ErAu2 (I4/mmm): theory against experiment

### Lattice constant c
| source | value | notes |
|---|---|---|
| revTPSS | 8.916 Å | calculated |
| PBE+D3 | 8.928 Å | calculated |
| vdW-DF2 | 9.277 Å | calculated |
| AM05 | 8.872 Å | calculated |
| vdW-DF-cx | 8.898 Å | calculated |
| BLYP | 9.13 Å | calculated |
| SCAN | 8.85 Å | calculated |
| hybrid DFT (HSE06) | 8.961 Å | calculated |
| PBE0 | 8.968 Å | calculated |
| DFT (r2SCAN) | 8.932 Å | calculated |
| DFT (PBE) | 9.01 Å | calculated |
| BEEF-vdW | 9.115 Å | calculated |
| DFT (PBEsol) | 8.867 Å | calculated |
| DFT (LDA) | 8.775 Å | calculated |
| expt. | 8.92 Å | diffraction |
| expt. | 8.932 Å | CaC2 type |

### Volume
| source | value | notes |
|---|---|---|
| DFT (PBEsol) | 19.67 Å³/atom | calculated |
| DFT (r2SCAN) | 20.22 Å³/atom | calculated |
| rev-vdW-DF2 | 20.21 Å³/atom | calculated |
| LAK | 21.58 Å³/atom | calculated |
| r2SCAN+D4 | 20.01 Å³/atom | calculated |
| PBE0 | 20.32 Å³/atom | calculated |
| MS2 | 19.61 Å³/atom | calculated |
| rVV10 | 21.25 Å³/atom | calculated |
| HSE06+D3 | 19.23 Å³/atom | calculated |
| B3LYP | 21.46 Å³/atom | calculated |
| DFT (LDA) | 19.07 Å³/atom | calculated |
| vdW-DF3-opt2 | 20.12 Å³/atom | calculated |
| DFT (PBE) | 20.75 Å³/atom | calculated |
| r2SCAN+D3 | 19.86 Å³/atom | calculated |
| expt. | 19.94 Å³/atom | diffraction |

### Lattice constant a
| source | value | notes |
|---|---|---|
| MS2 | 3.643 Å | calculated |
| r2SCAN+D3 | 3.659 Å | calculated |
| hybrid DFT (HSE06) | 3.688 Å | calculated |
| BEEF-vdW | 3.74 Å | calculated |
| rVV10 | 3.743 Å | calculated |
| DFT (PBEsol) | 3.648 Å | calculated |
| PBE0 | 3.687 Å | calculated |
| r2SCAN+D4 | 3.671 Å | calculated |
| HSEsol | 3.644 Å | calculated |
| DFT (LDA) | 3.611 Å | calculated |
| PBE+D3 | 3.66 Å | calculated |
| BLYP | 3.812 Å | calculated |
| DFT (PBE) | 3.716 Å | calculated |
| DFT (r2SCAN) | 3.686 Å | calculated |
| expt. | 3.662 Å | diffraction |
| expt. | 3.665 Å | CaC2 type |